Formula & Space group & Case & Theory & Remark & Result & expt. \\
\hline
monoclinic intermetallic Li2Au5 & C2/m, No. 12 & - & LDA & - & near-Fermi-level density of states (DOS, window half-width ≈ 0.2 eV) 0.280 states/eV per atom & - \\
Mg5In & P-62m & (10-10) surface, 19.2 Å film & PBE & - & near-Fermi-level density of states (DOS, window half-width ≈ 0.2 eV) 0.480 states/eV per atom & - \\
tetragonal intermetallic PtNiAl2 & I4/mmm, No. 139 & (1 0 0) face, 4.1 Å film & r²SCAN & - & near-Fermi-level density of states (DOS, window half-width ≈ 0.2 eV) 0.530 states/eV per atom & - \\
Au & Fm-3m & (001) surface, 4.1 Å film & PBE+SOC & - & near-Fermi-level density of states (DOS, window half-width ≈ 0.2 eV) 0.386 states/eV per atom & - \\
TaNb2C3 & P-3m1 & (10-10) surface, 10.9 Å film & r2SCAN+rVV10 & - & near-Fermi-level density of states (DOS, window half-width ≈ 0.2 eV) 0.348 states/eV per atom & - \\
ε-SnCu3 & Pmmn, No. 59 & (1 0 0) face, 6.4 Å film & PBE & - & near-Fermi-level density of states (DOS, window half-width ≈ 0.2 eV) 0.362 states/eV per atom & - \\
CoCu & P2/m & (001) surface, 18.2 Å film & PBE & - & near-Fermi-level density of states (DOS, window half-width ≈ 0.2 eV) 0.879 states/eV per atom; spin polarization near the Fermi level -63.29 %; largest atomic spin magnetic moment 1.656 Bohr magnetons & - \\
orthorhombic hafnium titanium nitride Hf3TiN2 & Amm2, No. 38 & (0 1 0) face, 15.0 Å film & revPBE & - & near-Fermi-level density of states (DOS, window half-width ≈ 0.2 eV) 0.692 states/eV per atom & - \\
orthorhombic PtIrGeSi & Pmn2_1, No. 31 & - & PW91 & - & near-Fermi-level density of states (DOS, window half-width ≈ 0.2 eV) 0.142 states/eV per atom & - \\
Ru & - & (0001) film, about 11 Å thick & r2SCAN+rVV10 & - & near-Fermi-level density of states (DOS, window half-width ≈ 0.2 eV) 1.123 states/eV per atom & - \\
L10 PtFe & - & (1 1 0) face, 5.7 Å film & PBEsol & - & near-Fermi-level density of states (DOS, window half-width ≈ 0.2 eV) 0.995 states/eV per atom; spin polarization near the Fermi level -50.95 %; largest atomic spin magnetic moment 3.178 Bohr magnetons & - \\
WMoSi4 & P4/mmm & (110) surface, 4.5 Å film & PBEsol & - & near-Fermi-level density of states (DOS, window half-width ≈ 0.2 eV) 0.707 states/eV per atom & - \\
millerite (NiS) & R3m & - & optB86b-vdW & - & near-Fermi-level density of states (DOS, window half-width ≈ 0.2 eV) 0.471 states/eV per atom & - \\
CaMnBi2 & P4/nmm & - & PBE & not the ground state & near-Fermi-level density of states (DOS, window half-width ≈ 0.2 eV) 0.624 states/eV per atom; spin polarization near the Fermi level -8.82 %; largest atomic spin magnetic moment 3.509 Bohr magnetons & ordered moment 3.68 μB (single crystal, for Mn, 50 K, single-crystal neutron diffraction) \\
cubic intermetallic LaIn3 & Pm-3m, No. 221 & (1 1 1) face, 8.1 Å film & revPBE & - & near-Fermi-level density of states (DOS, window half-width ≈ 0.2 eV) 0.856 states/eV per atom & - \\
CoPdGe & P4/nmm & (100) surface, 8.9 Å film & LDA & - & near-Fermi-level density of states (DOS, window half-width ≈ 0.2 eV) 1.012 states/eV per atom; spin polarization near the Fermi level -45.76 %; largest atomic spin magnetic moment 0.919 Bohr magnetons & - \\
4H-Ag & - & (0001) face, 12.1 Å film & PBE & - & near-Fermi-level density of states (DOS, window half-width ≈ 0.2 eV) 0.287 states/eV per atom & - \\
cubic intermetallic NbNi2Al & Fm-3m, No. 225 & (1 1 0) face, 6.3 Å film & PBEsol & - & near-Fermi-level density of states (DOS, window half-width ≈ 0.2 eV) 0.955 states/eV per atom & - \\
orthorhombic platinum germanide PtGe2 & Pnnm, No. 58 & (0 1 0) face, 15.5 Å film & PBEsol & - & near-Fermi-level density of states (DOS, window half-width ≈ 0.2 eV) 0.437 states/eV per atom & - \\
intermetallic PtAgCuZn & - & thin film exposing the (110) face, about 9 Å thick (on the ordered crystal's own axes) & PBEsol & - & near-Fermi-level density of states (DOS, window half-width ≈ 0.2 eV) 0.361 states/eV per atom & - \\
LiZn & Fd-3m & (001) surface, 8.9 Å film & rSCAN & - & near-Fermi-level density of states (DOS, window half-width ≈ 0.2 eV) 0.362 states/eV per atom & - \\
sodium oxide NaO2 & - & thin film exposing the (010) face, about 8 Å thick & PBEsol & - & near-Fermi-level density of states (DOS, window half-width ≈ 0.2 eV) 1.156 states/eV per atom & - \\
tetragonal intermetallic RuRhAl2 & P4/mmm, No. 123 & - & PW91 & - & near-Fermi-level density of states (DOS, window half-width ≈ 0.2 eV) 0.398 states/eV per atom; mean Fermi velocity ⟨v_F⟩ 5.562 10⁵ m/s & - \\
VWSi4 & Cmmm & (010) surface, 11.7 Å film & LDA (VWN) & - & near-Fermi-level density of states (DOS, window half-width ≈ 0.2 eV) 0.600 states/eV per atom & - \\
beta1-ZnNi & - & (1 1 0) face, 11.3 Å film & RPBE & - & near-Fermi-level density of states (DOS, window half-width ≈ 0.2 eV) 0.387 states/eV per atom & - \\
cubic intermetallic LiAg2Cd & Fm-3m, No. 225 & - & PBEsol & - & near-Fermi-level density of states (DOS, window half-width ≈ 0.2 eV) 0.298 states/eV per atom; mean Fermi velocity ⟨v_F⟩ 11.90 10⁵ m/s & - \\
rhombohedral Ga2PSb & R-3m, No. 166 & (11-20) face, 7.4 Å film & optB88-vdW & - & near-Fermi-level density of states (DOS, window half-width ≈ 0.2 eV) 0.413 states/eV per atom & - \\
tetragonal tungsten chromium nitride WCrN2 & I4mm, No. 107 & (1 1 0) face, 5.9 Å film & LDA & doubtful: the k-mesh, or the interpolation on it, may be too coarse & near-Fermi-level density of states (DOS, window half-width ≈ 0.2 eV) 0.436 states/eV per atom & - \\
orthorhombic NbTa5C3N3 & Amm2, No. 38 & (0 1 0) face, 13.6 Å film & r²SCAN & - & near-Fermi-level density of states (DOS, window half-width ≈ 0.2 eV) 0.288 states/eV per atom & - \\
alpha-Ta2C & P-3m1, No. 164 & (10-10) face, 5.4 Å film & PBE & - & near-Fermi-level density of states (DOS, window half-width ≈ 0.2 eV) 1.005 states/eV per atom & - \\
intermetallic Fe3Al & - & thin film exposing the (110) face, about 8 Å thick, with Ru for the outermost Fe & PBE & - & near-Fermi-level density of states (DOS, window half-width ≈ 0.2 eV) 1.050 states/eV per atom; spin polarization near the Fermi level -11.65 %; largest atomic spin magnetic moment 2.335 Bohr magnetons & - \\
orthorhombic yttrium aluminum silicide YAlSi & Cmcm, No. 63 & (1 1 0) face, 14.8 Å film & PBEsol & - & near-Fermi-level density of states (DOS, window half-width ≈ 0.2 eV) 0.456 states/eV per atom & - \\